Formula, Space group, experiment, Functional, Volume [Å³/atom]
MgFeO(BO3), "Pnma, #62", -, r2SCAN+U, 10
Ba2AgScO4, "P4/mmm, #123", -, r2SCAN, 18
CsK2Au7, "Amm2, #38", -, r2SCAN, 27
Te, "I422, #97", Te (P3121): volume = 34.00 Å³/atom (diffraction), r2SCAN+rVV10, 52